Computed values

Within HSE06, Ag₂CuS₄Sb (No. 121) is found to have a theoretical bandgap energy of 0.69 eV.
Within HSE06, half-Heusler GePtTi is found to have a theoretical bandgap energy of 1.63 eV.
Within HSE06, Ca₅Ge₃O (No. 140) is found to have a theoretical bandgap energy of 0.12 eV.
Ba3AsP (P21/c) was studied in HSE06, where its theoretical bandgap energy equals 1.01 eV.
Within GW (G0W0@r²SCAN), Au₂F₈Hg (No. 124) is found to have a theoretical bandgap energy of 4.95 eV.
CoO₁₂P₄ (No. 2) was studied in HSE06, where its theoretical bandgap energy equals 2.29 eV.
Within HSE06, La₂N (No. 166) is found to have a theoretical bandgap energy of 0.00 eV.
Within HSE06, EuI₂·2H₂O (No. 15) is found to have a theoretical bandgap energy of 3.54 eV.
Within HSE06, Cu11V6O26 (P-1) is found to have a theoretical bandgap energy of 3.19 eV. When Cu11V6O26 (P-1) is measured, the band gap is 1.83 eV (film, spectroscopic ellipsometry).
Au₂MgO₄ (No. 88) was studied in HSE06, where its theoretical bandgap energy equals 2.95 eV.
Within HSE06, Cd₂O₆PaV (No. 146) is found to have a theoretical bandgap energy of 2.13 eV.
Hf3Ru3GeSi2 (P-62m) was studied in HSE06, where its theoretical bandgap energy equals 0.00 eV.
Within HSE06, CaMo₆S₈ (No. 148) is found to have a theoretical bandgap energy of 0.00 eV. Measurements on it find a band gap of 0 eV (Chevrel phase, a metal, no gap).
Ba₂EuNpO₆ (No. 2) was studied in r²SCAN+U, where its theoretical bandgap energy equals 0.00 eV.
CaMg3Ir (P21/m) was studied in r²SCAN, where its theoretical bandgap energy equals 0.00 eV.
Within r²SCAN+rVV10, C8H6BrN3O (P-1) is found to have a theoretical bandgap energy of 3.01 eV.
Within HSE06, Ge₂Na₂S₅ (No. 63) is found to have a theoretical bandgap energy of 3.76 eV.
Within HSE06, Cl₆O₂PSb (No. 14) is found to have a theoretical bandgap energy of 3.75 eV.
BaIO₄Os (No. 12) was studied in HSE06, where its theoretical bandgap energy equals 1.72 eV.
Within HSE06, CaSe₂Sr (No. 123) is found to have a theoretical bandgap energy of 3.02 eV.
ClCuNbO₃ (No. 2) was studied in HSE06, where its theoretical bandgap energy equals 3.15 eV.
AgAu₂GeSe₄ (No. 23) was studied in r²SCAN+rVV10, where its theoretical bandgap energy equals 0.00 eV.
Cs₂Lu₂SSb₂ (No. 139) was studied in HSE06, where its theoretical bandgap energy equals 0.00 eV.
Within HSE06, S₂Se₄V₃ (No. 187) is found to have a theoretical bandgap energy of 0.00 eV.